First-principles data

1. rock salt ScSb (Fm-3m, cubic), -2% uniaxial strain along [001]: DFT-PBE calculated band gap Eg 0.00 eV
2. ZrNbN2 (P-6m2, hexagonal): DFT-PBEsol calculated band gap Eg 0.00 eV
3. CuLaOSe (P4/nmm, tetragonal), on the lattice of LaCuOTe: hybrid DFT (HSE06) calculated band gap Eg 2.11 eV; vs experiment: unstrained CuLaOSe (ZrCuSiAs type, P4/nmm): band gap = 2.8 eV
4. SiS2 (Pa-3, cubic): PBEsol0 calculated band gap Eg 0.57 eV
5. rhombohedral Bi2Se3: revPBE+D3(BJ) (remark: doubtful: the gap is so narrow that the bands may be crossed or inverted) calculated band gap Eg 0.07 eV; vs experiment: band gap = 0.27 eV (tetradymite, 298 K)
6. MoW3S2Se6 (Pm, monoclinic), +3% uniaxial strain along [010]: HSE06@PBE calculated band gap Eg 1.21 eV
7. β-Mg2P2O7 (C2/m): GLLB-SC calculated band gap Eg 9.45 eV
8. CuAu-I AlGaAs2: HSEsol calculated band gap Eg 1.88 eV
9. CsCl-type AuCs (Pm-3m, cubic), -1.2% uniaxial strain along [001]: PBE+D4 calculated band gap Eg 0.97 eV; vs experiment: unstrained AuCs (CsCl type, Pm-3m): optical gap = 2.6 eV (298 K)
10. W2SeTe3 (P3m1, trigonal): MS2 calculated band gap Eg 0.75 eV
11. AlGaLi2O4 (C2/m, monoclinic): HSE06@PBE calculated band gap Eg 6.30 eV
12. TiCu4S4 (I-42m, tetragonal), -4.5% biaxial strain in the (001) plane: GLLB-SC calculated band gap Eg 2.38 eV
13. SnSiO4 (Cmmm, orthorhombic): PBE0@PBE calculated band gap Eg 4.45 eV
14. CuW (P4/nmm, tetragonal), on the lattice of TiCu: DFT (r2SCAN) calculated band gap Eg 0.00 eV
15. AlBN2 (R3m, rhombohedral): hybrid DFT (HSE06) calculated band gap Eg 4.46 eV
16. WNbS3Te (P3m1, trigonal), -2% biaxial strain in the (0001) plane: DFT (LDA) calculated band gap Eg 0.00 eV
17. HfZrS4 (Cmmm): GW (G0W0 from PBE) calculated band gap Eg 1.05 eV
18. BiSeBr (Pnma): PBE0@PBE calculated band gap Eg 2.72 eV; vs experiment: optical gap = 1.54 eV (light polarised E perpendicular to c)
19. ScYO3 (R-3c, rhombohedral): DFT (LDA) calculated band gap Eg 3.64 eV; vs experiment: ScYO3 (amorphous): band gap = 6.0 eV (film)
20. W2Se3S (Cm, monoclinic), +1.5% biaxial strain in the (100) plane: GW (G0W0 from PBE) calculated band gap Eg 1.22 eV
21. Al3InAs4 (Pm, monoclinic), at 0.5 GPa: HSE06@PBE calculated band gap Eg 1.91 eV
22. GaAlO3 (R3c), +1.6% uniaxial strain along [0001]: DFT-PBEsol calculated band gap Eg 3.79 eV; vs experiment: GaAlO3 (alloy, R-3c): band gap = 6.45 eV (film, XPS energy-loss onset)
23. Ti2SrBaO6 (P4/mmm, tetragonal), +0.75% uniaxial strain along [001]: revPBE calculated band gap Eg 1.73 eV; vs experiment: Ba0.5Sr0.5TiO3 (alloy, Pm-3m): optical gap = 3.2 eV (film, spin-coated at 8000 rpm on Si(100), annealed 850 C, reflectance Tauc plot)
24. SiO2 (Fd-3m), +3.6% uniaxial strain along [001]: HSE06@PBE calculated band gap Eg 7.13 eV; vs experiment: unstrained SiO2 (quartz, P3121): band gap = 9.0 eV (approximate)
25. NbScO4 (P-4m2, tetragonal), at 6 GPa: AM05 calculated band gap Eg 1.83 eV; vs experiment: NbScO4 (monoclinic wolframite-type, P2/c) at ambient pressure: band gap = 4.8 eV (powder, UV-vis diffuse reflectance)
26. SnTiSr2O6 (P4/mbm, tetragonal): DFT-PBE calculated band gap Eg 2.00 eV
27. Ga4P3 (R-3m, rhombohedral): optB88-vdW calculated band gap Eg 0.00 eV
28. CoCdF4 (Cmmm, orthorhombic), spins alternating (110) planes: PBEsol+U calculated band gap Eg 2.32 eV
29. TiVGe2 (Pmmn, orthorhombic), on the lattice of HfTiGe2: DFT-PBE calculated band gap Eg 0.00 eV
30. AlBAsSb (R3m), +1.5% biaxial strain in the (0001) plane, other dimensions held: PBE+D3(BJ) calculated band gap Eg 0.00 eV
31. MoWO6, free-standing 2D crystal, -2% biaxial strain in its plane: DFT-PBEsol calculated band gap Eg 0.00 eV
32. In3P2As (Imm2, orthorhombic): PBEsol0 calculated band gap Eg 1.52 eV